DFT results

AlIn3NSb3 (R3m) / HSE / computed band gap 0.00 eV
Ti2WNiSi4 (Pm) / GGA-PBEsol / energy of formation -0.47 eV/atom
tetragonal CoMo2 (I4/mcm) / SevenNet-0 (machine-learned potential) (remark: without LO-TO splitting) / top optical phonon 255 cm-1
monoclinic W2ZnCdO8 (P2), ε_[001] = +0.8%, uniaxial / GGA-PBE / longest distance from W to its first shell of neighbours 2.119 Å / mean transverse strain -0.349 %
tetragonal barium disilicide (BaSi2) (I4/mmm) / rSCAN (remark: doubtful: it includes the strain energy of another functional's geometry) / energy relative to the Pnma structure 350.4 meV/atom
tetragonal Ca2SrF6 (I4/mmm), (001) plane strained biaxially by +2% / PET-MAD-S 1.6 (machine-learned potential) / volume 14.8 Å³/atom
orthorhombic SnGeN2 (Ima2), (010) plane strained biaxially by +3% / PET-OMat-S (machine-learned potential) / energy relative to the unstrained cell 16.84 meV/atom / mean in-plane stress, positive in tension 6.010 GPa
TiPdNi2Si8 (Cmmm) / GGA-PBEsol / density of states within about 0.4 eV of the Fermi level 0.428 states/eV per atom
LiAlAs2O7 (C2) / PET-OMat-S (machine-learned potential) / volume 11.3 Å³/atom
zinc-blende cadmium telluride / GGA-PBEsol / Poisson's ratio (Hill average) 0.348 / longitudinal speed of sound in a polycrystal 3.231 km/s / transverse speed of sound in a polycrystal 1.558 km/s / elastic Debye temperature 160.4 K; vs experimental value: Poisson's ratio = 0.41 (zincblende), longitudinal speed of sound = 3.35 km/s (zincblende), transverse speed of sound = 1.7 km/s (zincblende, 300 K), Debye temperature = 163 K (sphalerite, 0 K)
rhombohedral Ti3Na2Cl8 (R3m) / HSEsol / computed smallest direct gap 1.582 eV
LiBiS2 (Amm2) / vdW-DF-C09 / energy of formation -0.77 eV/atom
orthorhombic SbNbTe4 (Imma) / PET-OMAD-S (machine-learned potential) / lowest optical phonon at the zone centre (negative if imaginary) 12.17 cm⁻¹
rhombohedral SnSi4Ge5 (R3m) / GGA-PBEsol / density of states within about 0.2 eV of the Fermi level 0.070 states/eV per atom
orthorhombic Ga2CdSb2 (Cmmm) / PBE+D3(BJ) / density of states within about 0.2 eV of the Fermi level 0.503 states/eV per atom
wurtzite aluminum antimonide / SevenNet-l3i5+D3(BJ) (machine-learned potential) / volume 29.2 Å³/atom; vs experimental value: AlSb (F-43m): volume = 28.86 Å³/atom (diffraction)
NiAg (R-3m), on the lattice of NiCu / GGA-PBEsol / net moment 0.00 μB/atom
alpha-Si3N4 (P31c), +0.5% uniaxial strain along [1-100] / GGA-PBEsol / volume 10.6 Å³/atom; vs experimental value: unstrained Si3N4 (P31c): volume = 10.49 Å³/atom (diffraction)
calcite-type vanadium borate (R-3c), (0001) plane strained biaxially by -0.5% / GGA-PBEsol / volume 8.7 Å³/atom; vs experimental value: unstrained VBO3 (R-3c): volume = 8.64 Å³/atom (diffraction)
trigonal PtVHfSe6 (P3m1), (11-20) plane strained biaxially by +2% / GGA-PBE / net moment 0.14 μB/atom
MgFeO2 (Pmmm) / GGA-PBEsol / net moment 0.00 μB/atom
TeO3 (R-3c), at 5 GPa / PET-MAD-S 1.6 (machine-learned potential) / lowest optical phonon at the zone centre (negative if imaginary) 231.5 cm⁻¹
hexagonal tantalum carbide (TaC) (P6_3mc) / BLYP / density of states within about 0.4 eV of the Fermi level 0.442 states/eV per atom
Sc2Ge2Se5 (P-3m1) / DFT-LDA / bulk modulus 45 GPa
monoclinic V2TiHfO8 (P2), 3 GPa / GGA-PBEsol / density of states within about 0.4 eV of the Fermi level 0.384 states/eV per atom / spin polarisation near the Fermi level 92.79 % / largest spin moment on one atom 1.039 μB
tetragonal NiScO3 (P4mm) / SevenNet-l3i5 (machine-learned potential) (remark: doubtful: it relaxed to a cell whose proportions differ from the given one's by over 8%) / volume 11.0 Å³/atom
trigonal AlGaIn2N4 (P3m1), (0001) plane strained biaxially by -0.5% / GGA-PBEsol / mean electron mass 0.09 m_e
monoclinic nickel iodide (NiI2) (C2/m), ε_[100] = -2.4%, uniaxial / r²SCANh / computed band gap 2.13 eV; vs experimental value: unstrained NiI2 (C2/m): band gap = 1.6 eV (single crystal, 2 K, optical absorption edge)
monoclinic Zr2Hf3C5 (C2/m) / GGA-PBE / energy of formation -0.98 eV/atom
hexagonal NaK5S3 (P-62m) / r²SCAN / mean electron mass 0.35 m_e
tetragonal NiTiSi2 (P4/mmm) / GGA-PBEsol / volume 12.4 Å³/atom
tetragonal CuAlTi2 (P4mm) / r²SCAN / density of states within about 0.2 eV of the Fermi level 0.718 states/eV per atom / mean Fermi velocity 2.724 10⁵ m/s